When B4 Hf5 N1 (R-3m) is calculated with r²SCAN, the electronic density of states near the Fermi level (within about 0.2 eV) is 0.354 states/eV per atom.
We ran GGA-PBEsol on SrLaGaO4 (I4mm) and found that its mean atomic volume is 13.2 Å³/atom.
When Zr3Ta3Pb4 (Amm2) is calculated with PET-OMat-S (machine-learned potential), the ΔHf is 0.32 eV per atom.
We ran r²SCAN on tetragonal LaVO4 (I41/amd) (+3% biaxial strain in the (100) plane) (remark: doubtful) and found that its harmonic average of the effective mass of holes over crystal directions is 1.541 m0.
When Li2 O4 Rh1 Sc1 (P-3m1) is calculated with GGA-PBEsol, the mean atomic volume is 11.9 Å³/atom.
When Cd2 La1 Na1 P4 Zn2 (Pm) ([010] axis strained uniaxially by +2%) is calculated with CHGNet 0.3.0 (machine-learned potential), the mean atomic volume is 21.9 Å³/atom.
We ran GGA-PBE on S1 Se1 Sn2 (R-3m) and found that its frequency of the lowest Γ-point optical mode (negative values denote imaginary frequencies) is -47.85 cm-1.
We ran PET-MAD-S 1.6 (machine-learned potential) on Au3 Cu3 Ge2 Li4 (Cm) and found that its ΔHf is -0.23 eV per atom.
When Co1 In1 Ni1 (P6₃/mmc) is calculated with RPBE, the calculated band gap is 0.00 eV.
When a sheet of Ge2MnTe4 is calculated with GGA-PBEsol, the net magnetization is 0.44 μB per atom.
We ran PBEsol+D3 on Ga1 In3 Se4 (P3m1) and found that its calculated band gap is 0.28 eV.
When Ga1 Lu2 O6 Sc1 (P-6m2) is calculated with GGA-PBEsol (remark: doubtful: it includes the strain energy of another functional's geometry), the ΔHf is -3.33 eV per atom.
When Hf1 N4 Ti3 (Cmmm) (+3% (100) biaxial strain, out-of-plane dimension fixed) is calculated with GGA-PBEsol, the electronic density of states near the Fermi level (within about 0.2 eV) is 0.434 states/eV per atom, the strain energy Es is 35.40 meV atom⁻¹ and the average of the two in-plane principal stresses (tension taken as positive) is 18.14 GPa.
We ran rev-vdW-DF2 on PbSnBr4 (R-3m) and found that its ΔHf is -1.07 eV per atom.
We ran SCAN on WMoTe4 (P-6m2) and found that its harmonic average of the effective mass of holes over crystal directions is 0.499 m0.
Measurements on VO2 (monoclinic M1, P21/c) find a bulk modulus of 213 GPa (300 K, high-pressure powder XRD). We ran GGA-PBEsol on vanadium dioxide(R) and found that its K0 is 248 GPa.